Simulation summary

Sn₂VS₅Se [Cm, monoclinic] by r²SCAN+D3(BJ) (remark: doubtful: it includes the strain energy of another functional's geometry) => formation energy per atom -0.62 eV per atom
ordered PbS₀.₆Se₀.₄ [C2/m, monoclinic] by PET-OMat-S (machine-learned potential) => formation energy per atom -0.55 eV per atom
MnRh2Sb [I4/mmm] by r²SCAN+rVV10 (remark: doubtful: it includes the strain energy of another functional's geometry) => formation energy per atom -0.53 eV per atom
CoCr₃Te₈ [C2/m, monoclinic] by DFT-HSE06 (remark: doubtful: it includes the strain energy of another functional's geometry) => formation energy per atom -0.29 eV per atom
CuNiTa [P6̄m2, hexagonal] by DFT (LDA) (remark: doubtful: it includes the strain energy of another functional's geometry) => formation energy per atom -0.13 eV per atom
ordered InP₀.₂As₀.₈ [I4/mmm, tetragonal] by MS0 (remark: doubtful: it includes the strain energy of another functional's geometry) => formation energy per atom -0.01 eV per atom
ordered HfS₀.₅Te₁.₅ [C2/m, monoclinic], free-standing 2D crystal, number of layers: 1 by r²SCAN+D3(BJ) => formation energy per atom -1.11 eV per atom
ordered Ta₀.₅Nb₁.₅C [Pmn2₁, orthorhombic] by SG4 (remark: doubtful: it includes the strain energy of another functional's geometry) => formation energy per atom -0.61 eV per atom
SnIn₂Pd₄Ca [R3̄m, rhombohedral] by DFT (LDA) (remark: doubtful: it includes the strain energy of another functional's geometry) => formation energy per atom -0.60 eV per atom
MgSnN2 [I-42d] by DFT (LDA) (remark: doubtful: it includes the strain energy of another functional's geometry) => formation energy per atom -0.62 eV per atom
ordered In₀.₂Al₀.₈Sb [Imm2, orthorhombic] by MACE-MPA-0+D3(BJ) (machine-learned potential) => formation energy per atom -0.07 eV per atom
NaLi2Nb3Rh3In3 [Imm2] by r²SCAN+SOC => formation energy per atom -0.32 eV per atom
Pt₂WGe₃ [Pmc2₁, orthorhombic] by DFT-HSE06 (remark: doubtful: it includes the strain energy of another functional's geometry) => formation energy per atom -0.37 eV per atom
B20 NiSi [P213] by optPBE-vdW => formation energy per atom -0.29 eV per atom [experiment: NiSi (Pnma): formation enthalpy = -86.3 kJ/mol]
BaSb₂AlGaO₇ [R3, rhombohedral] by MS2 (remark: doubtful: it includes the strain energy of another functional's geometry) => formation energy per atom -2.26 eV per atom
Ag₈Sb [I4/mmm, tetragonal] by WC (remark: doubtful: it includes the strain energy of another functional's geometry) => formation energy per atom 0.02 eV per atom
Ga₃NiRh₂Zr₃ [P6̄2m, hexagonal] by DFT (LDA) (remark: doubtful: it includes the strain energy of another functional's geometry) => formation energy per atom -0.81 eV per atom
Ba3SiS5 [P-43m] by DFT-PBEsol => formation energy per atom -1.68 eV per atom
Zn₆Sc₄SiGe [Fmm2, orthorhombic] by DFT-PBEsol => formation energy per atom -0.51 eV per atom
SrLaSi3 [Cmcm] by r²SCAN+SOC (remark: doubtful: it includes the strain energy of another functional's geometry) => formation energy per atom -0.62 eV per atom
Pb₃GeSi₄C₄Sn₄ [C2, monoclinic] by SevenNet-0 (machine-learned potential) (remark: doubtful: it relaxed to a cell whose proportions differ from the given one's by over 8%) => formation energy per atom 0.56 eV per atom
AuCa₂AsO₆ [C2/m, monoclinic] by DFT-r2SCAN => formation energy per atom -1.96 eV per atom
Y4AlCl5 [C2/m] by AM05 (remark: doubtful: it includes the strain energy of another functional's geometry) => formation energy per atom -1.59 eV per atom
Cu4Tl3InTe8 [C2] by DFT-r2SCAN (remark: doubtful: it includes the strain energy of another functional's geometry) => formation energy per atom -0.22 eV per atom
ZrAg₃KSe₄ [P4̄3m, cubic] by MS-PBEl => formation energy per atom -0.75 eV per atom
Rh₂Si [Pnma, orthorhombic] by r²SCAN+rVV10 (remark: doubtful: it includes the strain energy of another functional's geometry) => formation energy per atom -0.74 eV per atom
InSn [I41/amd] by DFT-r2SCAN => formation energy per atom 0.11 eV per atom
RbP₂H₃O₆ [P1̄, triclinic] by DFT-r2SCAN => formation energy per atom -1.84 eV per atom
Ni₂PdTi₂ [P4/mbm, tetragonal] by DFT-r2SCAN => formation energy per atom -0.51 eV per atom
ordered In₀.₈Al₀.₂Sb [I4̄m2, tetragonal] by PET-OMat-S (machine-learned potential) => formation energy per atom -0.11 eV per atom
Sn₂Co₄ScGe₄ [I4̄2m, tetragonal] by PET-OMat-S (machine-learned potential) => formation energy per atom -0.28 eV per atom
Mo₂HfN₃ [P6₃22, hexagonal] by DFT-PBEsol => formation energy per atom -0.93 eV per atom